DFT results

compound	symmetry	system	method	remark	result	lab value
tetragonal Yb$_3$HgPbH$_2$	I4mm	-	r2SCAN	-	average volume per atom 20.2 A^3/atom	-
orthorhombic silver metaphosphate (AgPO$_3$)	P2$_1$2$_1$2$_1$	spin polarisation off	r2SCAN+rVV10	-	E$_f$ -1.71 eV/atom	-
tetragonal dysprosium disulfide (DyS$_2$)	P4/nmm	-	r2SCAN	4f moments left out	magnetic moment 0.00 μB per atom	-
SnNb2O6	R3	-	an independent-particle absorption spectrum (r2SCAN, shifted to HSE06's gap)	-	589 nm birefringence 0.055; real refractive index (589 nm) 2.38; computed absorption onset offset E$_{onset}$ − E$_g$ 0.04 eV	-
tetragonal LiMgPd$_2$Sb$_2$	P$\bar{4}$m2	-	r2SCAN	-	spectral width of the transparent region above the lowest plasmon frequency 0.00 eV; spectral bandwidth of optical hyperbolicity 0.00 eV; CIELAB chroma 74; perceptual lightness L* 86; a* value -2; CIE b* 74	-
LuCo(BO3)2	R-3	-	r2SCAN	-	computed minimum vertical gap between the valence and conduction bands 2.26 eV	-
cubic RbNaH$_3$	Pm$\bar{3}$m	-	BEEF-vdW	-	average volume per atom 19.3 A^3/atom	-
tetragonal LuAgTe$_2$	P$\bar{4}$2$_1$m	-	r2SCAN+rVV10	-	bulk modulus 51 GPa; modulus of elasticity in shear 25 GPa; elastic modulus (E) 65 GPa	-
hexagonal LiBa$_2$Mg$_2$N$_3$	P6$_3$/mmc	gap: HSE06, wavelength: 589, thickness: 50	r2SCAN with independent particles and HSE06's gap, where absorption reaches 1 per μm	-	photon energy at which the absorption coefficient reaches 1 μm⁻¹ 2.01 eV	-
ThPa3Co4Sn4	I-42m	-	r2SCAN	-	magnetic moment 0.00 μB per atom	-
Y2CF2	R-3m	-	r2SCAN+rVV10	-	computed band gap 1.23 eV	-
cubic nickel(II) telluride (NiTe)	F$\bar{4}$3m	-	r2SCAN+rVV10	-	lowest principal plasma energy 6.71 eV; solar absorptance of a flat surface 26 %; −ε′/ε″ (633 nm) 0.97; reflectance at 633 nm 65 %; light transmittance τ$_v$ of a layer of thickness 10 nm under daylight illumination 50 %; polarization-dependent reflectance difference (633 nm) 0 points	-
trigonal YAl$_2$Ge$_2$	P$\bar{3}$m1	-	r2SCAN	-	solar absorptance of a flat surface 49 %; −ε′/ε″ (800 nm) 0.00; reflectance at 800 nm 41 %; light transmittance τ$_v$ of a layer of thickness 10 nm under daylight illumination 28 %	-
Sn2TaMoS4	P-6m2	-	rev-vdW-DF2	-	mass per unit volume 6.40 g/cm^3; energy relative to competing phases 55 meV atom⁻¹; electronic DOS g(E$_F$) 0.46 per eV per atom	-
Rb2GeF6	P63mc	-	G0W0 from r2SCAN (with r2SCAN's spin-orbit coupling added)	-	smallest direct bandgap in single-shot GW (G₀W₀) with spin–orbit effects 11.46 eV; computed ΔE$_g$ (direct minus fundamental, SOC-corrected G0W0) 0.00 eV	-
CaLa2SbPo2	P-3m1	-	r2SCAN	-	bulk resistivity at room temperature 39.2 μΩ cm	-
rhombohedral KCd$_4$P$_3$	R$\bar{3}$m	-	r2SCAN	-	average volume per atom 24.5 A^3/atom	volume 24.20 Å³/atom (200 K, diffraction)
rhombohedral Y$_2$Os$_3$Be	R$\bar{3}$m	-	r2SCAN	-	mass per unit volume 12.31 g/cm^3; energy relative to competing phases 44 meV atom⁻¹; crystal binding energy relative to isolated atoms 6.33 eV/atom; electronic DOS g(E$_F$) 0.67 per eV per atom	-
orthorhombic LiMg$_2$In$_2$	Cmcm	-	PBEsol	-	mass per unit volume 4.44 g/cm^3; electronic DOS g(E$_F$) 0.36 per eV per atom	-
tetragonal YPaPt$_4$	I4mm	-	phonons alone in PBEsol, at 300 K	-	electron mean free path at 300 K 15.7 nm	-
rhombohedral Sc$_3$Al$_2$C$_2$PO$_2$	R$\bar{3}$m	-	r2SCAN	-	E$_f$ -1.79 eV/atom	-
cubic Pd$_3$HgH	Pm$\bar{3}$m	-	PET-OMAD, quasi-harmonic to first order, on a structure that the potential relaxed and DFT didn't	-	direction-averaged linear CTE at 300 K (MLIP) 15.5 ppm/°C; average linear CTE (300–1000 K, MLIP) 17.4 ppm/°C; Grüneisen γ (300 K, ML potential) 2.64; (∂P/∂T)_V at 300 K from a machine-learned interatomic potential 7.41 MPa/K; linear thermal expansion coefficient along the a axis at 300 K from a machine-learning potential 15.5 ppm/°C; linear thermal expansion coefficient along the b axis at 300 K from a machine-learned potential 15.5 ppm/°C	-
InBO3	R32	-	r2SCAN	without LO-TO splitting	ω$_{max}$(Γ) 1236 1/cm	-
orthorhombic Be(BF$_4$)F	I2$_1$2$_1$2$_1$	-	r2SCAN+rVV10	without LO-TO splitting	ω$_{max}$(Γ) 1341 1/cm	-
cristobalite-like boron phosphate	-	-	TASK	-	computed TASK band gap indirectness (E$_{dir}$ − E$_g$) 0.16 eV	-
LaAgCd	P-62m	-	r2SCAN	-	E$_f$ -0.36 eV/atom	-
rhombohedral scandium chromate (Sc$_2$Cr$_3$O$_{12}$)	R$\bar{3}$	-	r2SCAN	-	mass per unit volume 2.50 g/cm^3; energy relative to competing phases -95 meV atom⁻¹; crystal binding energy relative to isolated atoms 5.51 eV/atom	-
trigonal K$_2$Ge$_2$Si$_2$O$_7$	P$\bar{3}$m1	-	r2SCAN+rVV10	-	mass per unit volume 3.45 g/cm^3; energy relative to competing phases -31 meV atom⁻¹; crystal binding energy relative to isolated atoms 5.46 eV/atom	-
tetragonal magnesium gallium selenide (MgGa$_2$Se$_4$)	I$\bar{4}$	-	HSE06	-	computed band gap 2.97 eV	band gap 2.96 eV (defect chalcopyrite-like, tetragonal, powder, 300 K, UV-Vis-NIR diffuse reflectance)
SrZnO2	Pnma	-	r2SCAN	-	m$_h$* along the heaviest direction 44.07 m_e; VB1–VB2 splitting at the VBM 0.01 eV; smallest vertical gap to the next band up among states near the conduction band edge 1.27 eV; minimum splitting between the top two valence bands near the VBM 0.00 eV	-
orthorhombic PbGa$_2$O$_4$	Ama2	-	HSE06 with spin-orbit coupling	-	α$_R$ (VBM, HSE06) 0.12 eV Å; overall single-axis fraction of the CBM spin texture (HSE06) 100 %; difference between the minimum direct gap and the fundamental gap (HSE06+SOC) 0.09 eV; overall weight of one spin axis in the VB-edge spin texture with the HSE06 hybrid functional 67 %; HSE06 VBM valley splitting 0.000 meV	-
LiUF6	R-3	-	r2SCAN+U	the magnetic order is undecided	magnetic moment 0.12 μB per atom	-